Simulation summary

Crystal & Space group & Case & Functional & Remark & Result & expt. \\
\hline
orthorhombic BaCaCdSb$_{2}$ & Cmc2$_{1}$, #36 & - & DFT (r2SCAN) & - & hole effective mass (harmonic mean over directions) 0.244 m_e & - \\
Sc5Sb4Te & I4/m & - & HSEsol & - & calculated E$_{g}$ 0.00 eV & - \\
orthorhombic Ta$_{3}$Pd & Cmmm, #65 & under an applied pressure of 8 GPa & EAM (force field) & doubtful: it relaxed to a cell whose proportions differ from the given one's by over 8% & mean atomic volume 16.9 Å^3/atom & - \\
trigonal ScHf$_{3}$C$_{2}$S$_{2}$ & P3m1, #156 & - & vdW-DF-cx & - & mean atomic volume 14.8 Å^3/atom & - \\
monoclinic C$_{2}$H$_{10}$N$_{2}$OS$_{3}$W & P2$_{1}$/c, #14 & - & PET-OMat-S+D3(BJ) (machine-learned potential) & doubtful: it relaxed to a cell whose proportions differ from the given one's by over 8% & mean atomic volume 11.2 Å^3/atom & volume 11.75 Å³/atom (293 K, diffraction) \\
cubic Ba$_{4}$As$_{2}$S & Fd-3m, #227 & - & PET-OMAD-S (machine-learned potential) & - & isotropic aggregate V$_{P}$ 3.103 km/s; S-wave velocity of the polycrystalline material 1.442 km/s; Debye temperature from elastic wave velocities 138.4 K & - \\
triclinic C$_{18}$H$_{10}$Te$_{4}$ & P-1, #2 & under an applied pressure of 3 GPa & r²SCAN+D3(BJ) & - & lattice parameter a 6.562 angstrom; c-axis length 8.244 angstrom; ρ 3.434 g/cc; average distance from each atom to its closest neighbor 1.283 angstrom; shortest H–neighbor distance in the first coordination shell 1.076 angstrom; longest H bond length in the first coordination shell 1.088 angstrom & - \\
monoclinic HfReSe$_{3}$Te & Pm, #6 & - & r²SCAN+rVV10 & - & ρ 8.677 g/cc; average distance from each atom to its closest neighbor 2.589 angstrom; lattice parameter a 6.154 angstrom; unit-cell parameter b 3.528 angstrom; c-axis length 12.86 angstrom; conventional unit cell angle β 90.50 deg & - \\
Y2BiS2 & I4/mmm & - & hybrid DFT (HSE06) & doubtful: the cell is unstable against strain in DFT & elastic stiffness coefficient c$_{11}$ 50.48 GPa; elastic stiffness coefficient c$_{12}$ 57.59 GPa; elastic stiffness coefficient c$_{13}$ 18.48 GPa; elastic stiffness coefficient c$_{33}$ 51.26 GPa; elastic stiffness coefficient c$_{44}$ -10.86 GPa & - \\
cubic tungsten diarsenide & Pa-3, #205 & - & DFT (r2SCAN) & - & ρ 9.356 g/cc; average distance from each atom to its closest neighbor 2.568 angstrom; lattice parameter a 6.188 angstrom; minimum pair distance r$_{min}$ around W sites 2.568 angstrom & - \\
orthorhombic Cr$_{2}$Co$_{3}$Ir$_{3}$ & Fmmm, #69 & - & DFT (r2SCAN) & doubtful & mean atomic volume 12.8 Å^3/atom & - \\
tetragonal V$_{3}$Ni$_{4}$ & I4/mmm, #139 & - & MACE-MPA-0 (machine-learned potential) & - & elastic stiffness coefficient c$_{44}$ 93.02 GPa; Voigt-Reuss-Hill Poisson ratio ν$_{VRH}$ 0.407 & - \\
rhombohedral Mg$_{3}$Al$_{2}$S$_{6}$ & R3, #146 & - & PET-OMAD-S (machine-learned potential) & - & wavenumber of the lowest-lying optical phonon at the Brillouin zone centre (negative if imaginary) 77.88 cm^-1 & - \\
tetragonal La$_{2}$Ir$_{4}$GaSi$_{3}$ & P-4m2, #115 & - & hybrid DFT (HSE06) & - & mean atomic volume 17.7 Å^3/atom & - \\
C4H12F4O2S2Sn2 & P-1 & at 4.5 GPa & rVV10 & - & wavenumber of the lowest-lying optical phonon at the Brillouin zone centre (negative if imaginary) 66.31 cm^-1 & - \\
PtAu3Pd3Al & C2/c & - & DFT (r2SCAN) & - & mean atomic volume 15.7 Å^3/atom & - \\
K2NiF4-type dibarium stannate & - & -1% uniaxial deformation along [110] & DFT (r2SCAN) & doubtful & hole effective mass (harmonic mean over directions) 1.823 m_e & - \\
monoclinic C$_{7}$H$_{10}$O$_{5}$ & P2$_{1}$, #4 & under an applied pressure of 3 GPa & HSE06+D3(BJ) & without LO-TO splitting & top zone-centre optical mode 3343 cm^-1 & - \\
monoclinic Mo$_{2}$VS$_{3}$Se$_{3}$ & Cm, #8 & - & rev-vdW-DF2 & - & electronic density of states near the Fermi level (within about 0.2 eV) 0.425 states/eV per atom & - \\
monoclinic C$_{6}$H$_{16}$I$_{2}$N$_{2}$Pd & C2/c, #15 & under an applied pressure of 2 GPa & vdW-DF-cx & - & calculated smallest valence-to-conduction band gap at the same k-point 1.576 eV & - \\
tetragonal YAu$_{2}$SnAl & P4/nmm, #129 & - & LAK & doubtful & electronic density of states near the Fermi level (within about 0.2 eV) 0.270 states/eV per atom & - \\
tetragonal Co$_{7}$Ir & P4/mmm, #123 & - & DFT (PBEsol) & - & mean atomic volume 11.1 Å^3/atom & - \\
tetragonal Fe$_{4}$MnPd$_{3}$ & P4/mmm, #123 & - & PET-OMat-S (machine-learned potential) & - & shear modulus (VRH average) 106.9 GPa; E$_{Hill}$ 265.9 GPa; elastic stiffness coefficient c$_{11}$ 379.6 GPa; elastic stiffness coefficient c$_{12}$ 72.35 GPa; elastic stiffness coefficient c$_{13}$ 107.1 GPa; elastic stiffness coefficient c$_{33}$ 243.8 GPa & - \\
monoclinic NaLa$_{2}$TaO$_{6}$ & P2$_{1}$/c, #14 & +2.4% equibiaxial strain in (100) & DFT (r2SCAN) & - & longest La bond length in the first coordination shell 2.904 angstrom; strain perpendicular to the (100) plane -1.639 % & - \\